tetragonal Al2 Ca1 O6 Sr1 (No. 123), +0.75% uniaxial strain parallel to [001] by GGA-PBE → average DOS within approximately ±0.2 eV of the Fermi level 0.642 states/eV per atom, strain-induced change in total energy 0.397 meV/atom, σ (uniaxial, tension positive) 1.619 GPa
Sr2TiSnO6 (Fm-3m), +2% biaxial strain in the (001) plane by PET-MAD-S 1.6 (machine-learned potential) → strain-induced change in total energy 10.68 meV/atom, average in-plane stress (tensile positive) 6.518 GPa
O1-NiO2 (No. 164) by r2SCAN0 → calculated minimum vertical band gap 3.520 eV
tetragonal Hf1 O6 Sr2 Zr1 (No. 123) by AM05 → volume 14.0 Å^3/atom
Ta5SbAs3 (Cm), -1% biaxial strain in the (001) plane by CHGNet 0.3.0 (machine-learned potential) → volume 19.5 Å^3/atom
tetragonal Al1 Ti1 (No. 129), uniaxially strained by +3% along [110], zero transverse strain by GGA-PBEsol → mean NN distance 2.753 angstrom, d_min(Ti–first shell) 2.753 angstrom, longest Ti–neighbour distance in the first coordination sphere 2.973 angstrom
trigonal Mo1 Re1 S2 Se2 (No. 156) by optB88-vdW (remark: doubtful: it includes the strain energy of another functional's geometry) → ΔHf -0.54 eV per atom
Cr1 Pb2 Te6 W1, 2D sheet by GGA-PBE → magnetic moment per atom 0.25 μB/atom
4H-SiC, -0.8% equibiaxial strain in (11-20) by GGA-PBEsol → volume 10.3 Å^3/atom; vs experimental value: unstrained SiC (R3m): volume 10.35 Å³/atom (diffraction)
spinel Sc2MnS4, uniaxially strained by +1.6% along [001], zero transverse strain by GGA-PBE → mean NN distance 2.473 angstrom, d_min(Sc–first shell) 2.596 angstrom, longest Sc–neighbour distance in the first coordination sphere 2.608 angstrom
Ni2AlAs (Pmn21) by WC → average DOS within approximately ±0.2 eV of the Fermi level 0.318 states/eV per atom
hexagonal ordered W0.25Mo0.75O2 (No. 187), +2% uniaxial strain parallel to [1-100] by r2SCAN+rVV10 → harmonic average of the effective mass of holes over crystal directions 0.549 m_e